Calculated properties

| compound | space group | system | theory | result | experiment |
|---|---|---|---|---|---|
| wurtzite MgO | P63mc | - | r2SCAN | computed largest gap near E_F 4.220 eV; computed occupied-unoccupied gap 4.220 eV | MgO (Fm-3m): band gap = 7.7 eV (approximate) |
| β-silver telluride (0 0 1) surface | P21/c, #14 | 11.4 Å film | PBEsol | γ_surf 0.49 J/m² | - |
| orthorhombic germanium monosulfide | Pnma, #62 | atomically thin sheet, 3 layers | rev-vdW-DF2 | electron affinity χ 3.77 eV | GeS (Pnma): electron affinity = 4.11 eV (photoemission ionisation energy minus band gap) |
| claudetite (arsenic(III) oxide) | - | atomically thin sheet, 1 layer | HSE06@PBE | computed VBM–CBM gap 5.43 eV | bulk As2O3 (monoclinic, P21/c): band gap = 4.0 eV |